According to HSEsol, the (11-20) surface of 2H-ScCuO2 (P63/mmc) (6.4 Å film) has a theoretical direct gap E$_g$,dir of 3.483 eV. In experiments on bulk ScCuO2 (3-layer polytype, R-3m), the optical gap is 3.88 eV (powder, UV-vis absorption spectra).
According to PBE, a (010)-oriented surface of Al$_2$GaP$_3$ (Cc) (film thickness 11.7 Å) has an ionization potential (IP) of 5.61 eV.
According to PET-OMat-S (machine-learned potential), a Ge substitutional on Ga (site 3 of 3) in Ga$_3$Mg$_2$O$_8$Sc (Cm) (substituted fraction x = 1/6) has an energy of substitution of 1.64 eV.
At the r2SCAN+D3(BJ)-ATM level, LiNa$_2$O$_6$Rh$_3$ (C2/m) shows a formation energy from the elements of -1.39 eV atom⁻¹.